We ran r2SCANh on Ba4Cu3Ge20 (Pm-3n) and found that its unit cell dimension a is 10.674 Å. Experimentally, Ba4Cu3Ge20 (Pm-3n) has a = 10.676 Å (diffraction).
When B2 GaNi is calculated with r2SCAN+D4, the unit cell dimension a is 2.867 Å. As measured, it has a = 2.89 Å (CsCl type).
We ran vdW-DF-cx on Ba2Cl2Cu3O4 (I4/mmm) and found that its unit cell dimension a is 5.510 Å and its lattice parameter c is 13.713 Å. In the lab, it shows a = 5.514, c = 13.824 Å (polycrystal, 298 K, XRD Rietveld refinement).
We ran vdW-DF-cx on Lu5Ge3 (P63/mcm) and found that its unit cell dimension a is 8.197 Å and its lattice parameter c is 6.117 Å. Measurements on it find a = 8.24, c = 6.17 Å (hexagonal).
When Ba3Er2P4S16 (Pbcn) is calculated with PBE, the unit cell dimension a is 19.385 Å, the length of lattice vector b is 10.406 Å and the lattice parameter c is 12.734 Å. In experiments on Ba3Er2P4S16 (Pbcn), a = 19.078, b = 10.241, c = 12.568 Å (293 K, diffraction, on the paper's own axes).
We ran PBE+D3 on zincblende CdSe and found that its unit cell dimension a is 6.111 Å. In experiments on CdSe (F-43m), a = 6.081 Å (cubic).
When scheelite-type EuO4W is calculated with LDA, the unit cell dimension a is 5.262 Å and the lattice parameter c is 11.286 Å. Measurements on it find a = 5.411, c = 11.936 Å (scheelite type).
We ran HSE06+D3 on 2H-Se2W (P6_3/mmc) and found that its unit cell dimension a is 3.236 Å and its lattice parameter c is 12.522 Å. Experimentally, it has a = 3.29, c = 12.95 Å (hexagonal).
When layered monoclinic GeS2 is calculated with r2SCAN, the unit cell dimension a is 6.786 Å, the length of lattice vector b is 16.305 Å, the lattice parameter c is 12.121 Å and the lattice parameter β is 91.03 °. In experiments on it, a = 6.695, b = 16.037, c = 11.423 Å (monoclinic layered, single crystal, 300 K, single-crystal X-ray diffraction, on the paper's own axes).
When calomel (ClHg) is calculated with HSE06, the unit cell dimension a is 4.724 Å and the lattice parameter c is 11.021 Å. In the lab, ClHg (I4/mmm) shows a = 4.459, c = 11 Å (tetragonal).
We ran BEEF-vdW on FeSO4 (Pnma) and found that its unit cell dimension a is 8.826 Å, its length of lattice vector b is 6.978 Å and its lattice parameter c is 4.889 Å. Experiment gives it a = 8.704, b = 6.801, c = 4.787 Å (293 K, diffraction, on the paper's own axes).
When CuF (F-43m) is calculated with vdW-DF-cx, the unit cell dimension a is 4.797 Å.
When rock-salt CaTe (Fm-3m) is calculated with vdW-DF-cx, the unit cell dimension a is 6.317 Å. When it is measured, a = 6.358 Å (cubic).
When Ba2HgS5 (Pnma) is calculated with LDA, the unit cell dimension a is 11.964 Å, the length of lattice vector b is 8.407 Å and the lattice parameter c is 8.150 Å. Experimentally, Ba2HgS5 (Pnma) has a = 12.19, b = 8.677, c = 8.371 Å (293 K, diffraction, on the paper's own axes).
When Ba3Gd2P4S16 (Pbcn) is calculated with r2SCAN, the unit cell dimension a is 19.313 Å, the length of lattice vector b is 10.374 Å and the lattice parameter c is 12.767 Å. Experimentally, Ba3Gd2P4S16 (Pbcn) has a = 19.127, b = 10.28, c = 12.648 Å (293 K, diffraction, on the paper's own axes).
We ran vdW-DF-cx on eitelite C2MgNa2O6 and found that its unit cell dimension a is 4.973 Å and its lattice parameter c is 16.337 Å. Experiment gives it a = 4.938, c = 16.388 Å (298 K, synchrotron powder XRD).